First-principles data

| compound | space group | case | functional | remark | calculated band gap [eV] | lab value |
|---|---|---|---|---|---|---|
| monoclinic As2Se3 | P2_1, #4 | - | hybrid DFT (HSE06) | - | 1.7 | As2Se3 (amorphous): optical gap = 1.76 eV (Tauc plot) |
| orthorhombic ZnGaAsS | Pmm2, #25 | - | r²SCAN+rVV10 | - | 1.2 | - |
| monoclinic AlGeO3 | C2/m, #12 | - | hybrid DFT (HSE06) | - | 5.9 | - |
| orthorhombic Li2TiS3 | Fddd, #70 | - | hybrid DFT (HSE06) | - | 1.6 | - |
| orthorhombic ReIrB4 | Pmma, #51 | - | DFT (r2SCAN) | - | 0.0 | - |
| orthorhombic K2NaInBi2 | Ibam, #72 | - | hybrid DFT (HSE06) | without spin-orbit coupling | 0.6 | - |
| orthorhombic Ag2MgSiTe4 | Pnma, #62 | - | hybrid DFT (HSE06) | - | 1.3 | - |
| monoclinic Cs4Al2O4(O2) | C2, #5 | - | r²SCAN0 | - | 4.3 | - |
| hexagonal WMoSe4 | P-6m2, #187 | - | hybrid DFT (HSE06) | - | 1.5 | Mo0.5W0.5Se2 (monolayer, P63/mmc): optical gap = 1.57 eV (monolayer, 300 K, photoluminescence) |
| orthorhombic Ge3SiO8 | Cmmm, #65 | - | HSEsol | - | 4.7 | - |
| Cu4MoO5 | I-4 | - | r²SCAN+rVV10 | - | 0.2 | - |
| tetragonal RuBeGe | P4/nmm, #129 | - | DFT (r2SCAN) | - | 0.0 | - |
| cubic Mg3CdPo4 | P-43m, #215 | - | hybrid DFT (HSE06) | - | 1.4 | - |
| rhombohedral Na2BaBi2 | R-3m, #166 | - | HSE06+D3 | - | 0.0 | - |
| Y3Ta3OsIr4PtSb6 | Pmm2 | - | DFT (r2SCAN) | - | 0.7 | - |
| CaBiAlTiO6 | Pc | - | r²SCANh | - | 3.5 | - |
| orthorhombic P | Cmcm, #63 | nonmagnetic calculation | HSEsol | - | 1.9 | P (A17, Cmce): band gap = 0.3 eV |
| orthorhombic NaLi3CuAgSb2 | Pmm2, #25 | - | r²SCAN+rVV10 | - | 0.5 | - |
| monoclinic Li2BiSbSe4 | P2_1/m, #11 | - | hybrid DFT (HSE06) | - | 1.6 | - |
| BeGa2SnAs4 | I-4 | - | hybrid DFT (HSE06) | - | 1.3 | - |
| SrTi2O5 | Pmmn | - | hybrid DFT (HSE06) | - | 4.9 | - |
| trigonal Al7Sn2GeSiSb7 | P3m1, #156 | - | hybrid DFT (HSE06) | - | 1.0 | - |
| monoclinic BiGaO3 | Cm, #8 | - | DD-r²SCANH with spin-orbit coupling | - | 3.6 | - |
| trigonal CaMg2Bi2 | P-3m1, #164 | - | HSE06 with spin-orbit coupling | - | 0.5 | - |
| orthorhombic Rb2KTe3 | Pbam, #55 | - | hybrid DFT (HSE06) | - | 0.9 | - |
| monoclinic LuZn3Hf3F21 | C2/c, #15 | - | PBE0 | - | 9.1 | - |
| delafossite CuAlO2 | R-3m, #166 | - | DD-RSH-CAM with spin-orbit coupling | - | 4.3 | - |
| orthorhombic Rb3Li4Mg4H5F10 | Amm2, #38 | - | hybrid DFT (HSE06) | - | 6.4 | - |
| Co2AlRh3S8 | R-3m | - | hybrid DFT (HSE06) | - | 1.6 | - |
| trigonal KGaSnSi4P2 | P3m1, #156 | - | r²SCAN+rVV10 | - | 0.1 | - |
| rhombohedral Bi3InS6 | R3m, #160 | - | HSE06+D3 | - | 1.3 | - |
| ScAlTiO5 | Pnma | - | hybrid DFT (HSE06) | - | 4.8 | - |